Simulation summary

Compound & Symmetry & Theory & Formation enthalpy [eV/atom] & observed \\
\hline
ZrN & P63/mmc & GGA-PBEsol & -1.93 & ZrN (Fm-3m): formation enthalpy = -367.8 kJ/mol (powder, combustion calorimetry) \\